Computed values

a search for surface states (r2SCAN) run on Cu2Ga2Te3S (C2) (remark: may differ on a face or cut of like energy) finished: computed energy depth to which empty surface states extend into the bandgap = 0.00 eV, computed in-gap extent of occupied surface states above the bulk VBM = 0.00 eV, computed total extent of surface states into the band gap = 0.00 eV
r²SCAN run on Ti2CSb (P63/mmc) finished: density = 6.38 g/cm³, E_hull (compound itself excluded from the hull) = 8 meV/atom, atomization energy per atom = 5.65 eV/atom, total density of states (TDOS) at E_F = 0.64 per eV per atom
r²SCAN run on ThCu2P2 (P-3m1) finished: incompressibility = 117 GPa
r²SCAN run on MnCoP(101) (Pnma), slab: large finished: r2SCAN-calculated fluorine adsorption energy ΔE_F = -1.173 eV
r2SCAN+rVV10 run on Mg4Se3S (R3m) finished: net magnetization = 0.00 μB/atom
r²SCAN run on BaSrV4N8 (P-31m) finished: mean atomic volume = 14.8 Å³/atom
r²SCAN run on Ir3B2 (Fdd2) finished: incompressibility = 296 GPa
r2SCAN+rVV10 run on rock-salt CaSe finished: incompressibility = 54 GPa; vs experimental value: bulk modulus = 51 GPa (equation of state)
r2SCAN+rVV10 run on Ti5Sb3 (P63/mcm) finished: equilibrium crystal shape (ECS) elongation = 1, Wulff shape flatness = 1.24, mean surface energy of the equilibrium morphology = 1.343 J m⁻², E_form (5 nm NP) = -0.364 eV/atom
r²SCAN run on LaPt3Zn2 (P6/mmm) finished: net magnetization = 0.00 μB/atom
the study of adsorption in BEEF-vdW (on RPBE's structures) run on LuAgSn(11-21) (P-62m) finished: BEEF-vdW error estimate for E_ads(O) = 0.41 eV, σ(E_ads) of OOH from the BEEF-vdW ensemble = 0.34 eV, BEEF-vdW error estimate for the adsorption energy of O relative to that of OOH = 0.23 eV
r²SCAN run on Y4AgS2 (Cmcm), (011) surface finished: vacuum work function = 2.69 eV
r²SCAN run on Ni3AlO6 (P21/m) finished: maximum local magnetic moment = 0.89 μ_B, J_s = 0.00 T, lowest energy among non-FM spin configurations, referenced to FM = -2 meV per magnetic atom
r²SCAN run on WC-type HfS (P-6m2) finished: shear modulus G = 101 GPa, modulus of elasticity = 250 GPa
GGA-PBEsol run on Ba2ZnO3 (C2/c) finished: incompressibility = 83 GPa
B3LYP run on Al27P26N (F-43m) finished: computed energy gap = 2.74 eV